Simulation summary

With DFT (PBEsol), we obtain for WVO₄ (Cmmm, #65) ((001) in-plane biaxial strain of +2%, no out-of-plane cell relaxation) a near-Fermi-level density of states (DOS, window half-width ≈ 0.2 eV) of 0.560 states/eV per atom.
With DFT (PBE), we obtain for RuMo (P4/mmm, #123) a ρ_calc of 11.07 g cm⁻³, an average nearest-neighbor distance ⟨dNN⟩ of 2.743 Å, a unit cell dimension a of 2.778 Å, a c of 3.831 Å and a mean Ru-site bond distance (CN = 8) of 2.743 Å.
Calculations on ZnMn₂Te₄ (Fd-3m, #227) with PET-OMat-S (machine-learned potential) yield a formation energy from the elements of -0.25 eV/atom.
With PBE+D3(BJ), we obtain for BiSbSe₂Te (R3m, #160) (remark: without LO-TO splitting) a highest-frequency Γ mode without LO–TO splitting of 181 cm^-1. As measured, BiSbSe2Te (R3m) has a highest zone-centre phonon of 186.6 cm⁻¹ (5 K, polarised Raman scattering).
Calculations on CoPt3GeSi3 (Pm) with DFT (PBEsol) yield a unit cell dimension a of 5.403 Å, a cell parameter along the b axis of 3.547 Å, a c of 5.976 Å, a ρ_calc of 11.61 g cm⁻³, an average nearest-neighbor distance ⟨dNN⟩ of 2.362 Å and a lattice angle β of the conventional cell of 90.09 degrees.
Calculations on Ge₃SiO₈ (P2/m, #10) with PBE+D3(BJ) yield a conduction-band effective mass of 0.28 m0.
With DFT (PBEsol), we obtain for ScInN₂ (R-3m, #166) a unit cell dimension a of 3.234 Å, a c of 31.38 Å, a ρ_calc of 6.584 g cm⁻³ and an average nearest-neighbor distance ⟨dNN⟩ of 2.266 Å.
Calculations on Li6NBr3 (I4/m) with CHGNet 0.3.0 (machine-learned potential) yield a cell volume per atom of 18.0 A^3/atom. In the lab, Li6NBr3 (Fm-3m) shows a volume of 17.59 Å³/atom (diffraction).